Calculated properties

According to rVV10, InGeS<sub>3</sub> (C2/m) (remark: doubtful) has a hole effective mass m<sub>h</sub>* harmonically averaged over directions of 0.596 m₀. At the evGW0@r2SCAN level, B<sub>O</sub> in cubic magnesium dioxide (B doping level: 12.5%) shows a calculated maximum gap around the Fermi energy of 3.198 eV and a calculated HOMO-LUMO gap of 3.198 eV. In the lab, MgO2 (Pa-3) shows an optical gap of 4.41 eV (nanostructure, UV-Vis absorption). According to r2SCAN meta-GGA, a (11-20) slab of CaSnTeO<sub>6</sub> (P312) (10.6 Å slab) has an EA of 5.18 eV. At the r2SCAN meta-GGA level, La<sub>5</sub>Si<sub>2</sub>Sb (Fmmm) shows a D(E) averaged from about 0.4 eV below to about 0.4 eV above E<sub>F</sub> of 1.097 states/eV per atom.